## Ba (#229), -3% biaxial strain in the (001) plane
mBEEF results
computed E$_{g}$: 0.0 eV
experiment: unstrained Ba (Im-3m): band gap = 0 eV (a metal, no gap)

## Pb$_{3}$Sn$_{2}$S$_{4}$Se (#160)
DFT-r2SCAN results
remark: doubtful: the cell's symmetry or starting geometry may have kept it from a lower structure
lattice constant c: 51.54 Å
shortest S–neighbor distance in the first coordination shell: 2.921 Å
longest S bond length in the first coordination shell: 2.990 Å

## MoRh$_{2}$ (#63)
DFT-PBEsol results
formation enthalpy: -0.3 eV atom⁻¹

## MgMnC$_{2}$O$_{6}$ (#148), -1.5% biaxial strain in the (10-10) plane
DFT-r2SCAN results
remark: without LO-TO splitting
highest Γ-point phonon frequency: 1454 1/cm

## NbCoP (#189)
MACE-MPA-0 (machine-learned potential) results
bulk modulus B: 287 GPa

## TaWN$_{2}$ (#174)
DFT-PBEsol results
formation enthalpy: -0.8 eV atom⁻¹

## AlSb (#216), +1.6% biaxial strain in the (110) plane
DFT-r2SCAN results
D$_{calc}$: 4.085 g/cm3
mean distance to the closest neighbouring atom: 2.688 Å
shortest Sb–neighbor distance in the first coordination shell: 2.688 Å
longest Sb bond length in the first coordination shell: 2.708 Å
strain perpendicular to the (110) plane: -0.894 %
experiment: unstrained AlSb (F-43m): density = 4.26 g/cm³ (300 K)

## GaAl4BAs6 (Cm)
DFT-PBEsol results
conduction-band effective mass: 0.13 m_e

## MoAl7 (P2/m)
DFT-PBEsol results
elastic Debye temperature θ$_{D}$: 449.8 K

## MgScHf$_{2}$N (#123)
PET-MAD-S 1.6 (machine-learned potential) results
lowest ω$_{opt}$(Γ) (< 0 if imaginary): 134.2 1/cm

## Cd$_{2}$B (#164)
DFT-HSE06 results
D(E) averaged from about 0.2 eV below to about 0.2 eV above E$_{F}$: 0.210 states/eV per atom

## MgCd2AsClI2 (Pm)
DFT (LDA) results
formation enthalpy: -0.9 eV atom⁻¹

## SrGa$_{2}$P$_{2}$ (#194), on the lattice of SrAl2P2
MS2 results
computed E$_{g}$: 0.5 eV

## LaAuSe$_{2}$ (#58), -1.5% biaxial strain in the (010) plane
DFT-r2SCAN results
computed E$_{g}$: 1.8 eV

## Sn3Si4C3 (R3m), +1% biaxial strain in the (0001) plane
DFT-r2SCAN results
remark: doubtful
D(E) averaged from about 0.2 eV below to about 0.2 eV above E$_{F}$: 0.135 states/eV per atom
E$_{strained}$ − E$_{unstrained}$: 1.878 meV per atom

## ScAu$_{2}$Ga (#225)
PET-OMAD-S (machine-learned potential) results
lowest ω$_{opt}$(Γ) (< 0 if imaginary): 71.06 1/cm

## SrRhGe$_{3}$ (#107)
DFT-r2SCAN results
computed E$_{g}$: 0.0 eV

## SrLaAg$_{2}$Sb$_{2}$ (#164), on the lattice of SrLaPd2Sb2
OFR2 results
D(E) averaged from about 0.2 eV below to about 0.2 eV above E$_{F}$: 0.351 states/eV per atom

## BaCaBeSb$_{2}$ (#36), -0.8% biaxial strain in the (100) plane
HISS results
computed smallest valence-to-conduction band gap at the same k-point: 0.915 eV
E$_{strained}$ − E$_{unstrained}$: 0.918 meV per atom
average in-plane stress (tensile positive): -0.619 GPa

## Au$_{2}$SiSb (#166)
PET-OMAD-S (machine-learned potential) results
remark: without LO-TO splitting
highest Γ-point phonon frequency: 252 1/cm

## MgCd3Te4 (R3m)
DFT-r2SCAN results
lowest ω$_{opt}$(Γ) (< 0 if imaginary): 24.32 1/cm
average ε$_{∞}$: 6.757
direction-averaged n(0): 2.599

## Zr$_{2}$PtAu (#123)
MS-PBEl results
remark: doubtful: it relaxed to a cell whose proportions differ from the given one's by over 8%
atomic volume: 19 Å^3/atom

## AgZn$_{3}$ (#139), on the lattice of PdZn3
DFT-HSE06 results
computed E$_{g}$: 0.0 eV
experiment: unstrained Ag0.25Zn0.75 (alloy, P63/mmc): band gap = 0 eV (a metal, no gap)

## MgMnSn (#129)
PET-OMat-S (machine-learned potential) results
atomic volume: 20 Å^3/atom

## InAl4P5 (R3m), at 1.5 GPa
DFT-HSE06 results
computed E$_{g}$: 1.7 eV

## SrZnCdF6 (P312)
WC results
conduction-band effective mass: 0.55 m_e

## NbAuLi (Cmme), at 9 GPa
DFT-r2SCAN results
D(E) averaged from about 0.2 eV below to about 0.2 eV above E$_{F}$: 0.490 states/eV per atom

## CsRb3H4Po4 (Imm2)
WC results
D(E) averaged from about 0.4 eV below to about 0.4 eV above E$_{F}$: 0.460 states/eV per atom

## CaCd$_{2}$Zn$_{2}$Se$_{5}$ (#160)
DFT-HSE06 results
D$_{calc}$: 4.733 g/cm3
mean distance to the closest neighbouring atom: 2.562 Å
cell parameter a: 4.249 Å
lattice constant c: 53.22 Å
average first-shell bond length around the Se site: 2.613 Å

## InAs (#129)
rev-vdW-DF2 results
remark: without LO-TO splitting
highest Γ-point phonon frequency: 173 1/cm
experiment: InAs (zinc blende, F-43m): highest zone-centre phonon = 218.7 cm⁻¹ (300 K, micro-Raman backscattering)

## YFI$_{2}$ (#194)
DFT (LDA) results
conduction-band effective mass: 0.71 m_e

## Ca3MnCuO5 (Imm2)
DFT-r2SCAN results
net magnetic moment μ: 0.4 μB per atom